How well do first-principles methods describe BePd2 (I4/mmm)?

### Lattice constant c
| source | value | notes |
|---|---|---|
| DFT-PBEsol | 9.686 Å | calculated |
| DFT-r2SCAN | 9.801 Å | calculated |
| expt. | 9.715 Å | 295 K, powder X-ray diffraction |

### Lattice constant a
| source | value | notes |
|---|---|---|
| DFT-PBEsol | 2.743 Å | calculated |
| DFT-r2SCAN | 2.752 Å | calculated |
| expt. | 2.75 Å | 295 K, powder X-ray diffraction |